crystal  symmetry  case  method  remark  result  observed
klockmannite copper monoselenide  -  -  PBE  -  E_f -0.12 eV atom⁻¹  formation enthalpy -39.5 kJ/mol (α, 298.15 K, direct synthesis calorimetry)
B2 HfCo  Pm-3m  -  HSE06+D3  -  atomic volume 15.8 Å^3/atom  volume 15.84 Å³/atom (diffraction)
ZnAs  Pbca  -  r2SCAN0  -  E_f -0.26 eV atom⁻¹  -
FeSO4  Pnma  -  r²SCAN  -  atomic volume 11.8 Å^3/atom  volume 11.81 Å³/atom (293 K, diffraction)
tetragonal lead(II) tungstate  -  -  PBE  -  elastic modulus C33 85.4 GPa; elastic modulus C44 21.8 GPa; elastic modulus C66 33.1 GPa  -
La3CuGeSe7  P6_3  -  rev-vdW-DF2  -  E_f -1.44 eV atom⁻¹  -
spinel nickel chromite  Fd-3m  -  HSEsol  -  calculated smallest direct gap 3.33 eV  optical gap 1.8 eV (spinel, ceramic, 298 K, UV-Vis absorption)
LiZnP  F-43m  -  HSE06  -  calculated smallest direct gap 2.48 eV  -
Cs2NaBiCl6  Fm-3m  -  HSEsol  -  calculated smallest direct gap 4.79 eV  -
cadmium chromium selenide spinel  -  -  B3LYP  -  calculated band gap 1.60 eV  band gap 1.3 eV (spinel, 298 K, approximate)
perovskite NaOsO3  -  -  r2SCANh  in its own antiferromagnetic order  net magnetic moment μ 0.00 μ_B/atom  -
palladium(II) selenide  P4_2/mbc  based on the r2SCAN crystal structure  G0W0 from HSE06  -  calculated band gap 1.00 eV  PdSe (P42/m): band gap 0.2 eV (thermal gap)
colquiriite-type lithium strontium aluminum fluoride  -  -  rVV10  -  a 5.108 Å; lattice constant c 10.309 Å  a = 5.084, c = 10.21 Å (LiCaAlF6 type)
olivine lithium ferrophosphate  -  -  PBE  -  calculated smallest direct gap 0.50 eV  -
chalcocyanite (copper sulphate)  -  -  r2SCAN+rVV10  -  E_f -1.26 eV atom⁻¹  formation enthalpy -771.4 kJ/mol (orthorhombic)
TmIn3  Pm-3m  -  vdW-DF-cx  -  a 4.544 Å  a = 4.549 Å (diffraction)